1. Cd3HgZnTe5 (Cm): LAK calculated band gap 0.69 eV
2. C40 NbSi2 (P6422), (0001) surface, 4.4 Å film: r2SCAN meta-GGA work function φ 4.33 eV; vs experimental value: NbSi2 (P6222): work function 4.2 eV
3. Cu2Ga2SSe3 (C2): DFT-LDA calculated electronic gap between occupied and empty levels 0.042 eV
4. orthorhombic Co3 Cu2 (Immm): MEAM (force field) average volume per atom 11.5 Å^3/atom
5. monoclinic ordered Ga₀.₅Al₁.₅O₃ (Cm): rSCAN calculated largest eigenvalue gap in the neighborhood of the Fermi level 4.644 eV, calculated electronic gap between occupied and empty levels 4.644 eV; vs experimental value: Ga0.5Al1.5O3 (alloy, R-3c): band gap 7.88 eV (film, XPS energy-loss onset)
6. L10 NiFe (P4/mmm), neutral O interstitial, 32-atom cell: HSE06 hybrid DFT total magnetic moment per cell 59.43 μB, largest local magnetic moment (spin contribution) 3.286 μB
7. wulfenite (PbMoO₄), (001) facet, slab thickness = 6.0 Å: DFT (PBE) calculated band gap 3.07 eV
8. monoclinic Cd1 Na2 Se4 Sn1 (C2/m), (010) facet, slab thickness = 9.9 Å: DFT (PBEsol) electron affinity χ 4.38 eV
9. trigonal ordered Ga₀.₅In₀.₅Sb (P3m1): DFT (PBE) (remark: doubtful) N(E) within ~0.2 eV of EF 0.019 states/eV per atom
10. orthorhombic Nb1 O4 Ru1 (Cmmm): PBEsol+U calculated band gap 0.00 eV
11. CsRbPtI6 (F-43m): DFT (PBEsol) (remark: doubtful: the gap is so narrow that the bands may be inverted) directionally averaged hole effective mass (harmonic mean) 0.742 m₀
12. Ruddlesden-Popper Ba₂PbO₄: revPBE+D3(BJ) calculated lowest direct bandgap 1.405 eV
13. Ta2O5 (Pbam), Hf substituting for Ta, 1 in 8: BLYP (remark: doubtful) total magnetic moment per cell 0.001 μB, largest local magnetic moment (spin contribution) 0.000 μB
14. orthorhombic ordered Ga₀.₄Al₀.₆Sb (Imm2), (100) facet, slab thickness = 8.7 Å: DFT (PBEsol) surface energy 0.61 J/m^2
15. monoclinic Ga4 In2 P1 Sb5 (Pm), neutral antisite phosphorus on the gallium sublattice (site 4 of 4), cell size N_atoms = 24: DFT (PBE) N(E) within ~0.4 eV of EF 0.158 states/eV per atom
16. γ-P₃N₅, (100) facet, slab thickness = 5.2 Å: DFT (PBEsol) (remark: doubtful: it includes the strain energy of another functional's geometry) surface energy 2.15 J/m^2
17. Mg3Zn2O5 (C2/m), (100) surface, 13.0 Å film: DFT (PBEsol) ionization potential 4.18 eV
18. B2 RuTi (Pm-3m): DFT (PBE) N(E) within ~0.4 eV of EF 0.298 states/eV per atom
19. B2 HfCo (Pm-3m), (110) surface, 13.2 Å film: r2SCAN meta-GGA (remark: not the ground state; doubtful) net magnetization 0.32 μB per atom
20. Mo2N (R-3m), (11-20) surface, 5.8 Å film: RPBE (remark: doubtful: it includes the strain energy of another functional's geometry) surface energy 2.54 J/m^2
21. monoclinic Mo1 S1 Se1 (Pm), 2D slab, 1L: PBE+D3(BJ) average nearest-neighbor distance ⟨dNN⟩ 2.447 Å, height difference Δz between the highest and lowest atoms 3.245 Å, a-axis length 3.217 Å
22. CrB-type ZrNi, (001) facet, slab thickness = 12.2 Å: DFT (PBEsol) N(E) within ~0.2 eV of EF 0.850 states/eV per atom
23. TaNb3C4 (R-3m), (11-20) surface, 4.7 Å film: PET-OMat-S (machine-learned potential) surface energy 2.94 J/m^2
24. trigonal Li2 N2 Sn1 (P-3m1), (11-20) facet, slab thickness = 6.5 Å: r2SCAN meta-GGA ionization potential 4.53 eV